## TeO$_{2}$ (space group P4$_{1}$2$_{1}$2)
r²SCAN+rVV10 results
volume: 18.6 Å³/atom
experimental value: TeO2 (P212121): volume 15.23 Å³/atom (diffraction)

## SrLaAlGeO$_{6}$ (space group P4/nmm), Au interstitial
r²SCAN, against HSE06's band edges results
defect's donor level, below the conduction-band bottom: 1.39 eV
defect's deepest level, from the nearer band edge: 2.16 eV
defect's acceptor level, above the valence-band top: 3.79 eV

## Zr$_{5}$In$_{7}$Ga$_{5}$Sn$_{3}$ (space group Cccm), (010)-oriented surface
DFT (r2SCAN) results
surface energy: 1.02 J/m2

## Hf2TiO6 (space group P212121)
hybrid DFT (HSE06) results
volume: 11.1 Å³/atom

## Cs$_{2}$KYH$_{4}$F$_{2}$ (space group I4/mmm), (110)-oriented surface
DFT (r2SCAN) results
surface energy: 0.27 J/m2

## ZnN$_{4}$H$_{8}$Cl$_{2}$ (space group C2/m)
r²SCAN+rVV10 results
volume: 9.2 Å³/atom
experimental value: volume 9.44 Å³/atom (diffraction)

## LaPd$_{5}$Hg$_{2}$ (space group I4/mmm)
DFT (r2SCAN) results
shear modulus: 33 GPa
Young's modulus: 90 GPa

## LaAc$_{2}$GaN$_{3}$ (space group P2$_{1}$)
DFT (r2SCAN) results
volume: 20.0 Å³/atom

## CsB$_{4}$O$_{6}$ (space group P-3)
DFT (r2SCAN) results
shear modulus: 19 GPa
Young's modulus: 48 GPa

## Ag2CuPO4 (space group P1)
DFT (r2SCAN) results
hole mass in the heaviest direction: 7.31 mₑ
holes' distance to the next band at their edge: 0.76 eV
holes' least distance to the next band, among the states near their edge: 0.51 eV
distance from the holes' edge to the other spin's: 0.00 eV

## NaNi$_{2}$CoO$_{6}$ (space group C2/m), (001)-oriented surface, NSP calculation
r²SCAN+U+rVV10 results
remark: may be polar
surface energy: 1.15 J/m2

## Co$_{2}$GeSi (space group P2$_{1}$), (110)-oriented surface, NSP calculation
DFT (r2SCAN) results
surface energy: 1.67 J/m2